crystal; space group; functional; remark; formation energy [eV per atom]; expt.
VCrCl4I2; C2/m; r2SCAN+rVV10; not the ground state; -1.36; -
Pt4Ag2SeS5; Cm; TPSS; doubtful: it includes the strain energy of another functional's geometry; -0.23; -
Ba2PoMnO6; Fm-3m; vdW-DF-C09; "not the ground state; doubtful: it includes the strain energy of another functional's geometry"; -2.31; -
zirconium disulphide (ZrS2); Fd-3m; hybrid DFT (HSE06); -; -1.72; ZrS2 (P-3m1): formation enthalpy = -573 kJ/mol (powder, assessed value from the OECD NEA thermochemical review)
Ca2MgPAs; Cmc21; r2SCAN+rVV10; -; -1.26; -
ScAsTe; Pnma; DFT (LDA); doubtful: it includes the strain energy of another functional's geometry; -1.07; -
MgAlGaSe2Te2; C2; MS2; doubtful: it includes the strain energy of another functional's geometry; -0.75; -
YSc2In3Te6; C2/m; LAK; doubtful: it includes the strain energy of another functional's geometry; -0.97; -
Zr6Ru2PtSi6; Immm; DFT (PBEsol); -; -1.01; -
MgBeSi2P4; I-4; r2SCAN-L; -; -0.42; -
MgAlInTe4; Ama2; MS2; doubtful: it includes the strain energy of another functional's geometry; -0.54; -
Pb4SnS2Se3; R-3m; DFT (r2SCAN); -; -0.62; -